Calculated properties

| Compound | Space group | Method | Result | experiment |
|---|---|---|---|---|
| Tl2Te3 | Cc | r²SCAN-L | E<sub>f</sub> -0.22 eV per atom | Tl2Te3 (C2/c): formation enthalpy -90.2 kJ/mol (at 298 K, by electromotive force measurements) |
| lacunar spinel GaMo<sub>4</sub>S<sub>8</sub> | F-43m, No. 216 | B3LYP | Mo spin moment 0.18 μ_B | - |